| formula | symmetry | system | functional | volume [Å³ per atom] | experiment |
|---|---|---|---|---|---|
| IrBiSe2 | R-3m | - | r²SCAN+rVV10 | 24.7 | - |
| ordered Mg0.875Cd0.0625Zn0.0625O | P4/mmm | - | DFT (r2SCAN) | 9.6 | - |
| ZnTm2O2Cl4 | P-3m1 | - | r²SCAN+D4 | 19.6 | - |
| In2C3Te3 | P-3m1 | - | r²SCAN+rVV10 | 24.9 | - |
| La2Pb4O7 | P-1 | - | hybrid DFT (HSE06) | 21.0 | volume = 19.57 Å³/atom (293 K, diffraction) |
| Pd5Mg3Li13Ge5Te3 | R3m | - | DFT (PBEsol) | 16.6 | - |
| AlB2 | P6/mmm | - | DFT (r2SCAN) | 8.4 | - |
| Cs2GeTe3 | C2/m | - | hybrid DFT (HSE06) | 48.3 | - |
| IrTa9Sb2 | P-3 | - | r²SCAN+rVV10 | 17.8 | - |
| AlCdAuCs2SiP4 | P2 | - | r²SCANh | 28.1 | - |
| CsErO2 | I-42d | - | DFT (r2SCAN) | 23.1 | - |
| Ni4MgO8 | R-3m | - | r²SCAN+U | 10.4 | - |
| InN | Pnma | - | DFT (r2SCAN) | 16.7 | InN (P63mc): volume = 15.39 Å³/atom (diffraction) |
| Rh3CoBi4Te4 | R3 | - | r²SCAN+rVV10 | 22.8 | - |
| Co3Si4O10Cl2 | P-1 | - | r²SCAN+U+rVV10 | 12.1 | - |
| LuMoO3 | Pnma | - | r²SCAN+U | 12.0 | - |
| Pb13Ga2Y5 | I4/m | non-spin-polarized | DFT (r2SCAN) | 27.5 | - |
| Be3N2 | Ia-3 | - | DFT (r2SCAN) | 6.7 | volume = 6.75 Å³/atom (diffraction) |
| Bi3Pb | R-3m | - | r²SCAN+D4 | 34.8 | - |
| ScBaSi | P4/nmm | - | r²SCAN+rVV10 | 28.9 | - |
| SnMgO2F2 | Pca21 | - | DFT (r2SCAN) | 11.6 | - |
| CuScSi2As4 | I-4 | - | DFT (r2SCAN) | 22.3 | - |
| Mo2W4Hg3Se12 | C2/m | - | r²SCAN+rVV10 | 21.8 | - |
| PtBa4Sb2 | I-42d | - | r²SCAN+rVV10 | 37.8 | - |